Task: estimate the r2SCAN+D3 result for Mn2SiO4 in Pnma (remark: D3 may have made this false).
Answer: Mn spin magnetic moment ms 4.21 Bohr magnetons
When it is measured, the ordered moment is 5 μB (orthorhombic, for Mn, 4.2 K).

Q: What does PBE0 give for Mn3Ta2O8 in I41/a?
A: The Mn spin magnetic moment ms is 4.28 Bohr magnetons.

Q: What does DFT (r2SCAN) give for Mn₂ZnAs₂ in P3̄m1?
A: The Mn spin magnetic moment ms is 3.96 Bohr magnetons.

Q: What does r2SCAN+D4 give for Mn15Si26 in I-42d?
A: The Mn spin magnetic moment ms is 0.48 Bohr magnetons.

Task: estimate the DFT (r2SCAN) result for BaMnO₃ in P6₃mc.
Answer: Mn spin magnetic moment ms 2.39 Bohr magnetons
In the lab, BaMnO3 (hexagonal, P63/mmc) shows an ordered moment of 3 μB (for Mn, 1.8 K).

Task: estimate the r2SCAN with its own U and V result for pyrophanite (MnTiO₃) (on the r2SCAN+U structure).
Answer: Mn spin magnetic moment ms 4.24 Bohr magnetons
In the lab, MnTiO3 (R-3) shows an ordered moment of 4.55 μB (trigonal, for Mn, 4.2 K).

Task: estimate the r2SCAN+D3 result for Sm₂Mn₃Sb₄S₁₂ in C2/m (remark: D3 may have made this false; 4f moments left out).
Answer: Mn spin magnetic moment ms 4.21 Bohr magnetons

Q: What does B3LYP give for huebnerite MnWO₄?
A: The Mn spin magnetic moment ms is 4.19 Bohr magnetons.
Experiment gives it an ordered moment of 4.6 μB (for Mn, at a low temperature, by neutron powder diffraction, on a polycrystal).

Task: estimate the vdW-DF-cx result for L12-ordered Mn₃Ir.
Answer: Mn spin magnetic moment ms 2.45 Bohr magnetons
Experimentally, Mn3Ir (Pm-3m) has an ordered moment of 2.6 μB (L12 (AuCu3 type), for Mn).

Q: What does rVV10 give for MnI₂ in P3̄m1?
A: The Mn spin magnetic moment ms is 4.39 Bohr magnetons.
Experimentally, MnI2 (P-3m1) has an ordered moment of 4.6 μB (hexagonal, for Mn, neutron diffraction).

Task: estimate the HSE06+D3 result for B20 MnSi in P2₁3.
Answer: Mn spin magnetic moment ms 3.12 Bohr magnetons
Experiment gives it an ordered moment of 0.4 μB (cubic B20, for Mn, 0 K).

Q: What does vdW-DF-cx give for rutile-type MnF₂?
A: The Mn spin magnetic moment ms is 4.14 Bohr magnetons.
In experiments on it, the ordered moment is 5 μB (rutile, for Mn).

Q: What does r2SCAN+rVV10 give for full-Heusler Pd₂MnSn?
A: The Mn spin magnetic moment ms is 4.18 Bohr magnetons.
Experiment gives it an ordered moment of 4.23 μB (for Mn, magnetic and neutron diffraction study).

Task: estimate the r2SCAN with its own U and V result for chalcopyrite MnGeP₂ (on the r2SCAN structure).
Answer: Mn spin magnetic moment ms 4.31 Bohr magnetons

Q: What does revTPSS give for joegoldsteinite (MnCr₂S₄)?
A: The Mn spin magnetic moment ms is 3.94 Bohr magnetons and the Cr spin magnetic moment ms is 2.55 Bohr magnetons.
In the lab, it shows an ordered moment of 4.7 μB (for Mn, at 4.2 K, by neutron diffraction) and an ordered moment of 3 μB (powder, for Cr, 4.2 K, neutron diffraction).

Q: What does DFT (r2SCAN) give for MnPd in Pm3̄m?
A: The Mn spin magnetic moment ms is 4.13 Bohr magnetons.
Experimentally, MnPd (CuAuI type, P4/mmm) has an ordered moment of 4.4 μB (for Mn, 298 K, neutron diffraction).

Task: estimate the DFT (r2SCAN) result for C14 ScMn₂ in P6₃/mmc.
Answer: Mn spin magnetic moment ms 3.38 Bohr magnetons

Q: What does rev-vdW-DF2 give for calcite-type MnCO₃?
A: The Mn spin magnetic moment ms is 4.15 Bohr magnetons.
Experimentally, it has an ordered moment of 5 μB (calcite, for Mn).

Task: estimate the revPBE+D3 result for Heusler-type Mn₃Si.
Answer: Mn spin magnetic moment ms 2.03 Bohr magnetons
In the lab, it shows an ordered moment of 1.72 μB (single crystal, for Mn, single-crystal neutron diffraction).

Task: estimate the vdW-DF2 result for MnGeAs2 in I-42d.
Answer: Mn spin magnetic moment ms 3.77 Bohr magnetons

Task: estimate the r2SCANh result for BaMn₂As₂ in I4/mmm.
Answer: Mn spin magnetic moment ms 4.16 Bohr magnetons
Experimentally, it has an ordered moment of 3.88 μB (tetragonal ThCr2Si2-type, for Mn, 10 K, neutron powder diffraction).

Q: What does revTPSS give for Be₃Mn₄Si₃O₁₂S in P4̄3n?
A: The Mn spin magnetic moment ms is 3.97 Bohr magnetons.

Q: What does PBE+U give for CsMnBr₃ in P6₃/mmc?
A: The Mn spin magnetic moment ms is 4.57 Bohr magnetons.
In the lab, it shows an ordered moment of 3.3 μB (for Mn, extrapolated to 0 K, by neutron scattering).

Task: estimate the rVV10 result for MnPS₃ in C2/m.
Answer: Mn spin magnetic moment ms 4.15 Bohr magnetons
Experiment gives it an ordered moment of 4.43 μB (for Mn, by neutron diffraction).

Task: estimate the PBE+D3 result for YMnO₃ in P6₃cm.
Answer: Mn spin magnetic moment ms 3.04 Bohr magnetons
In the lab, it shows an ordered moment of 3.24 μB (hexagonal, for Mn, 6 K, neutron powder diffraction).

Task: estimate the DFT (r2SCAN) result for CaMn₂O₄ in Pbcm.
Answer: Mn spin magnetic moment ms 3.19 Bohr magnetons
Measurements on it find an ordered moment of 3.6 μB (orthorhombic, for Mn, 4.2 K).

Task: estimate the r2SCAN+D4 result for pyrite-type MnTe2 in Pa-3.
Answer: Mn spin magnetic moment ms 4.37 Bohr magnetons
Experiment gives it an ordered moment of 5 μB (cubic, for Mn, 4.2 K).

Task: estimate the MS2 result for iseite (Mn₂Mo₃O₈).
Answer: Mn spin magnetic moment ms 4.01 Bohr magnetons and Mo spin magnetic moment ms 0.01 Bohr magnetons
In experiments on it, the ordered moment is 4.3 μB (for Mn, 4.2 K, neutron powder diffraction).

Q: What does DFT (PBEsol) give for α-MnMoO4 in C2/m?
A: The Mn spin magnetic moment ms is 3.83 Bohr magnetons.

Task: estimate the vdW-DF3-opt2 result for Bi₂MnTe₄ in R3̄m.
Answer: Mn spin magnetic moment ms 4.19 Bohr magnetons
As measured, Bi2MnTe4 (R-3m) has an ordered moment of 4.04 μB (for Mn, 10 K, neutron powder diffraction).

Task: estimate the PBE+U result for β-MnS.
Answer: Mn spin magnetic moment ms 4.33 Bohr magnetons
Experimentally, it has an ordered moment of 5 μB (β, zinc blende, for Mn).

Q: What does DFT (r2SCAN) give for hetaerolite (ZnMn₂O₄)?
A: The Mn spin magnetic moment ms is 3.23 Bohr magnetons.